Within r²SCAN, TiSi2O6 (space group C2) is found to have a bulk modulus of 22 GPa. BaSrCa2P2O (space group I4mm) (+0.5% [001] uniaxial strain) was studied in MACE-MPA-0 (machine-learned potential), where its lowest optical phonon at the zone centre (negative if imaginary) equals 75.44 cm⁻¹. Within HSE, TaRhCo (space group P63/mmc) ((0001)-plane biaxial strain: -1.5%) is found to have a density of states within about 0.2 eV of the Fermi level of 0.617 states/eV per atom, an energy relative to the unstrained cell of 11.29 meV/atom and a mean in-plane stress, positive in tension of -9.305 GPa. In4GaAlNP5 (space group Cm) was studied in PET-MAD-S 1.6 (machine-learned potential), where its highest zone-centre vibration of the computed cell equals 489.5 cm⁻¹. Within HISS, Nb2VC3 (space group P4/mmm) is found to have a density of states within about 0.4 eV of the Fermi level of 0.349 states/eV per atom. Within HSE, Ga3AlSb3N (space group Pmm2) is found to have an energy of formation of -0.12 eV per atom. Within HISS, RhSn2 (space group Fm-3m) is found to have a volume of 20.7 Å³ per atom. In the lab, RhSn2 (I4/mcm) shows a volume of 19.25 Å³/atom (diffraction). CdAlB4 (space group Immm) was studied in HSE, where its calculated band gap equals 0.00 eV. LaScCu2 (space group Fm-3m) was studied in PBEsol+SOC (remark: doubtful), where its mean Fermi velocity equals 2.826 10⁵ m/s. Within DSH+SOC, RbIn2TlSe4 (space group P-6m2) (+2% biaxial strain in (10-10), no Poisson relaxation) (remark: doubtful: the k-points may have missed a band edge, or a crossing of bands) is found to have a calculated band gap of 1.57 eV. Within N12, Sr2Ga3Al (space group Cm) is found to have an energy of formation of -0.40 eV per atom. Within SevenNet-0 (machine-learned potential), Cd2Be2SSe3 (space group P3m1) is found to have a lowest optical phonon at the zone centre (negative if imaginary) of 28.86 cm⁻¹. MgSc2CSn (space group P4/mmm) was studied in r²SCAN, where its resistivity times mean free path, ρλ (along c) equals 53.65 10⁻¹⁶ Ω m². CaAuZn2Si (space group I4mm) (-3.6% [100] uniaxial strain) was studied in PET-OMAD-S (machine-learned potential), where its energy relative to the unstrained cell equals 5.994 meV/atom and its uniaxial stress, positive in tension equals -2.845 GPa. Within GGA-PBEsol, BeCN2 (space group I-4m2) (+2% [001] uniaxial strain) is found to have a volume of 9.5 Å³ per atom. Within r2SCAN+rVV10, Mn3B4 (space group Immm) is found to have a net moment of 1.00 μB per atom. Ba2IrZnO6 (space group Fm-3m) (at 6 gigapascals) was studied in MACE-MPA-0 (machine-learned potential) (remark: not the ground state), where its lowest optical phonon at the zone centre (negative if imaginary) equals 97.05 cm⁻¹. BaNiCu2 (space group R3m) was studied in HSE, where its elastic constant C13 equals 18.25 GPa, its elastic constant C33 equals 92.56 GPa, its elastic constant C44 equals 8.13 GPa and its Poisson's ratio (Hill average) equals 0.329. Within MACE-MPA-0 (machine-learned potential), Sr2CdO3 (space group Immm) (remark: without LO-TO splitting) is found to have a top optical phonon of 379 cm⁻¹. Within r²SCAN, In2GaAlSb4 (space group R3m) (remark: without LO-TO splitting) is found to have a top optical phonon of 315 cm⁻¹. Within DFT-LDA, antifluorite dimagnesium silicide (+1.2% [001] uniaxial strain) is found to have a calculated band gap of 0.22 eV. Experiment gives unstrained Mg2Si (Fm-3m) a band gap of 0.78 eV (0 K). Within HSE, Cu2MgSiTe4 (space group I-4) is found to have an energy of formation of -0.40 eV per atom. Within GFN1-xTB (tight binding), GaAl4As5 (space group Imm2) is found to have a lowest optical phonon at the zone centre (negative if imaginary) of 53.45 cm⁻¹. Within HSEsol, ScRhAgAu (space group Pmmm) is found to have a calculated band gap of 0.00 eV.